First-principles data

* ordered Cd$_{0.5}$Zn$_{0.5}$Se$_{0.5}$Te$_{0.5}$ in Cc, monoclinic, (010) slab, 4.3 Å thick layer: DFT-r2SCAN calculated minimum direct band gap 2.599 eV
* ordered Mg$_{0.5}$Cd$_{0.25}$Zn$_{0.25}$Se in P3m1, trigonal, (11-20) slab, 10.4 Å thick layer: DFT-HSE06 calculated minimum direct band gap 2.909 eV
* SrHSBr in P6$_3$mc, hexagonal: DFT-r2SCAN calculated minimum direct band gap 4.583 eV
* Cs$_2$TlAs in P2$_1$/m, monoclinic, (010) slab, 7.5 Å thick layer: TASK calculated minimum direct band gap 1.456 eV
* Cs$_2$CuAuCl$_2$Br$_4$ in I4/mmm, tetragonal: HSEsol calculated minimum direct band gap 1.402 eV, harmonic mean of the directional hole effective masses 0.448 m₀
* SrPb$_2$F$_6$ in Immm, orthorhombic, (001) slab, 18.6 Å thick layer: DFT-HSE06 calculated minimum direct band gap 5.927 eV
* Ga5P2Sb3 in Imm2, (100) surface, 4.1 Å film: PBEsol+D3(BJ) calculated minimum direct band gap 1.525 eV; vs measured: GaP0.40Sb0.60 (alloy, zinc blende, F-43m): band gap 1.04 eV (film, 300 K, spectroscopic ellipsometry)
* Al$_3$BP$_3$As in Pmm2, orthorhombic: N12-SX calculated minimum direct band gap 1.399 eV
* GaAl$_2$PSb$_2$ in Imm2, orthorhombic, (100) slab, 8.4 Å thick layer: N12-SX calculated minimum direct band gap 1.763 eV
* SnPtS$_3$Se in Cm, monoclinic, 2D slab, layer count 1: DFT (LDA) calculated minimum direct band gap 1.584 eV
* SbTeCl in P3m1, trigonal: HSE06+D3(BJ) calculated minimum direct band gap 1.497 eV, harmonic mean of the directional hole effective masses 0.902 m₀
* K$_2$Se$_5$ in C2/m, monoclinic, (010) slab, 12.4 Å thick layer: DFT-PBEsol calculated minimum direct band gap 0.667 eV